{"compound": "Ca4Mn6O13", "space_group": "Fmm2", "method": "PBE+U", "max. atomic spin moment ms [μ_B]": 3.690}
{"compound": "BiSb3Se6", "space_group": "R3m", "method": "PET-OMAD-S+D3(BJ) (machine-learned potential)", "B0 [GPa]": 48}
{"compound": "Cs2LiMoF6", "space_group": "Fm-3m", "method": "PBEsol", "a [Å]": 8.575, "density [g cm⁻³]": 5.084, "mean NN distance [Å]": 2.276}
{"compound": "layered perovskite Sr2MoO4", "system": "+1.2% [100] uniaxial strain", "experiment": "unstrained Sr2MoO4 (K2MgF4 type, I4/mmm): a = 3.92, c = 12.84 Å", "method": "PBEsol", "unit-cell edge length c [Å]": 12.80, "density [g cm⁻³]": 5.723, "mean NN distance [Å]": 2.119, "minimum distance from Mo to its nearest neighbors [Å]": 1.936, "maximum distance from Mo to its first-shell neighbors [Å]": 2.092, "strain averaged over the two transverse directions [%]": -0.282}
{"compound": "Al3P2As", "space_group": "Imm2", "method": "PW91", "enthalpy of formation [eV atom⁻¹]": -0.63}
{"compound": "MgZn2O3", "space_group": "P3m1", "system": "P3m1-type order, 17% pairs of dissimilar atoms", "method": "r2SCAN", "remark": "doubtful: it includes the strain energy of another functional's geometry", "relative energy taking the P3m1 atomic ordering with 33% unlike-species pairs as zero [meV atom⁻¹]": 1.864}
{"compound": "RhPt2", "space_group": "P-3m1", "system": "ε_biax = +2.25% in the (0001) plane", "method": "PBE", "density of states within about 0.2 eV of the Fermi energy [states/eV per atom]": 1.891, "average Fermi velocity [10⁵ m/s]": 3.524, "strain energy Es [meV atom⁻¹]": 16.45, "mean in-plane stress σ∥ (positive = tensile) [GPa]": 7.862}
{"compound": "barium metatitanate", "space_group": "Amm2", "system": "+3% [010] uniaxial strain", "experiment": "unstrained BaTiO3 (tetragonal, P4mm): smallest direct gap = 3.13 eV (single crystal, 298 K, from k^2 extrapolation, optical absorption edge)", "method": "r2SCAN", "theoretical minimum direct band gap [eV]": 3.313}
{"compound": "ordered W0.5Mo0.5S2", "space_group": "P-6m2", "system": "pressurized to 1 GPa", "method": "PBE+D3(BJ)", "remark": "without LO-TO splitting", "maximum zone-center phonon frequency (no LO-TO splitting) [cm⁻¹]": 470}
{"compound": "Hf2ZrCN2", "space_group": "C2", "system": "C2 configuration", "method": "RPBE", "density of states within about 0.4 eV of the Fermi energy [states/eV per atom]": 0.247}
{"compound": "Mn3IrN", "space_group": "P-4m2", "method": "HSE06", "theoretical energy gap [eV]": 0.00}
{"compound": "GeBiSbTe4", "space_group": "I-4m2", "method": "MACE-MPA-0 (machine-learned potential)", "remark": "without LO-TO splitting", "maximum zone-center phonon frequency (no LO-TO splitting) [cm⁻¹]": 122}
{"compound": "PbSnAs2", "space_group": "R3m", "system": "at 4 GPa", "method": "PBE+D3(BJ)", "dilatation ΔV/V [%]": -12.11}
{"compound": "HfSSe", "system": "sheet", "method": "r2SCAN", "remark": "doubtful", "IP [eV]": 6.15}
{"compound": "ordered AlP0.5As0.5", "space_group": "P3m1", "method": "PBE0", "theoretical energy gap [eV]": 3.14}
{"compound": "SnTiS4", "space_group": "P-4m2", "method": "PBEsol", "density of states within about 0.2 eV of the Fermi energy [states/eV per atom]": 0.100}
{"compound": "zinc-blende boron monophosphide", "space_group": "F-43m", "experiment": "shear modulus = 136 GPa, Young's modulus = 324 GPa, C11 = 315 GPa (293 K), C12 = 100 GPa (293 K), C44 = 160 GPa (zincblende, 298 K, Brillouin scattering), Poisson's ratio = 0.19", "method": "PET-OMAD-S (machine-learned potential)", "G_VRH [GPa]": 133.5, "E_Hill [GPa]": 313.1, "elastic modulus C11 [GPa]": 299.9, "elastic modulus C12 [GPa]": 89.21, "elastic modulus C44 [GPa]": 156.4, "Poisson's ratio from the Hill-averaged bulk and shear moduli": 0.173}
{"compound": "Sr2ZrTiO6", "space_group": "P4/mcc", "method": "optB88-vdW", "cell volume per atom [Å³ per atom]": 13.2}
{"compound": "BaPbHf2O6", "space_group": "P4/mmm", "system": "shear strain of +2.25% between the [110] and [001] directions", "method": "PBEsol", "theoretical minimum direct band gap [eV]": 3.509}
{"compound": "half-Heusler MgCuSb", "space_group": "F-43m", "experiment": "volume = 19.55 Å³/atom (diffraction)", "method": "PBEsol", "cell volume per atom [Å³ per atom]": 19.5}
{"compound": "Pb3Ti2SnO9", "space_group": "Cm", "method": "PBE", "theoretical minimum direct band gap [eV]": 2.209}
{"compound": "lithium bisulfide", "space_group": "Pmc21", "method": "HSE06@PBE", "theoretical energy gap [eV]": 4.62}
{"compound": "Sn3Ge3Si4", "space_group": "Imm2", "method": "PBE", "enthalpy of formation [eV atom⁻¹]": 0.11}
{"compound": "Re3C", "space_group": "Cmcm", "system": "at 6 GPa", "method": "LDA (VWN)", "density of states within about 0.2 eV of the Fermi energy [states/eV per atom]": 0.293}
{"compound": "K4SnS4", "space_group": "P-43m", "system": "ε_biax = +1.5% in the (001) plane", "method": "PBE", "strain energy Es [meV atom⁻¹]": 1.222, "mean in-plane stress σ∥ (positive = tensile) [GPa]": 0.436}
{"compound": "Cs2LaYZn2Te6", "space_group": "C2/m", "system": "+2% [001] uniaxial strain", "method": "PET-OMat-S (machine-learned potential)", "cell volume per atom [Å³ per atom]": 39.6}
{"compound": "Ta3SnSe8", "system": "2D form, in the Ti3SnSe8 lattice", "method": "PBEsol", "mean NN distance [Å]": 2.588, "vertical height h between the lowest and highest atoms [Å]": 3.180, "mean distance between the tantalum site and the 6 closest atoms [Å]": 2.584}
{"compound": "LaLuAl2O6", "space_group": "R32", "method": "SevenNet-l3i5+D3(BJ) (machine-learned potential)", "lowest ω_opt(Γ) (< 0 if imaginary) [cm⁻¹]": -123.3}
{"compound": "MnPbS2", "space_group": "C2/m", "method": "PBE", "density [g cm⁻³]": 6.244, "mean NN distance [Å]": 2.708, "a [Å]": 6.757, "unit cell dimension b [Å]": 3.889, "unit-cell edge length c [Å]": 6.984, "conventional-cell β [°]": 109.0}
{"compound": "cadmium(II) telluride", "experiment": "bulk modulus = 42.4 GPa", "method": "PBEsol", "B0 [GPa]": 42}
{"compound": "TiSi3C4", "space_group": "Cm", "method": "r2SCAN", "enthalpy of formation [eV atom⁻¹]": 0.41}
{"compound": "rutile-type silicon(IV) oxide", "experiment": "volume = 7.79 Å³/atom (diffraction)", "method": "PBEsol", "cell volume per atom [Å³ per atom]": 8.0}